Computed values

## Pt2NiAgCo8 (P2/m, #10)
PBEsol results
average volume per atom: 12 A^3/atom

## InGa3N2As2 (R3m, #160)
SevenNet-0 (machine-learned potential) results
average volume per atom: 19 A^3/atom

## Li7Mn5O12 (P2/m, #10), biaxial ε_∥ = -3%, (100) plane
PBEsol results
average volume per atom: 8 A^3/atom

## Ti8Co7Ir (I4/mmm, #139), under 16 GPa pressure
PBEsol results
average volume per atom: 12 A^3/atom

## VNi3Se4 (P-42m, #111), biaxial ε_∥ = +1%, (001) plane
HSE06 results
average volume per atom: 19 A^3/atom

## Li2Ba7Sn2P12O40 (P-1, #2)
vdW-DF-cx results
average volume per atom: 14 A^3/atom

## HfRuRhIn (P-43m, #215), biaxial ε_∥ = -1.5%, (111) plane
PET-OMAD-S (machine-learned potential) results
average volume per atom: 16 A^3/atom

## zinc-blende CdS (F-43m), +1% uniaxial strain along [110]
PBEsol results
average volume per atom: 25 A^3/atom
expt.: unstrained CdS (F-43m): volume = 24.81 Å³/atom (diffraction)

## ZnSe (zinc selenide) (P42/mnm, #136), biaxial ε_∥ = -0.75%, (100) plane
r2SCAN results
average volume per atom: 24 A^3/atom
expt.: unstrained ZnSe (F-43m): volume = 22.76 Å³/atom (diffraction)

## 3R-Nb2CS2
rev-vdW-DF2 results
average volume per atom: 16 A^3/atom
expt.: volume = 15.76 Å³/atom (diffraction)

## SiGe (P3m1, #156)
r2SCAN results
average volume per atom: 21 A^3/atom

## CdGa4Sb4S (R3m, #160), uniaxially strained by +0.8% along [11-20]
HSE06 results
average volume per atom: 28 A^3/atom

## Ga2Sn4BiAs (Aem2)
r2SCAN results
average volume per atom: 31 A^3/atom

## YCrFeCoC (Pmmm), -1.5% biaxial strain in the (001) plane
PBEsol results
average volume per atom: 12 A^3/atom

## C8H6Se2 (P21/c), at 1.5 GPa
HSE06+D3(BJ) results
average volume per atom: 11 A^3/atom

## SnPtS2Te2 (Imm2), -2% uniaxial strain along [010]
PBEsol results
average volume per atom: 25 A^3/atom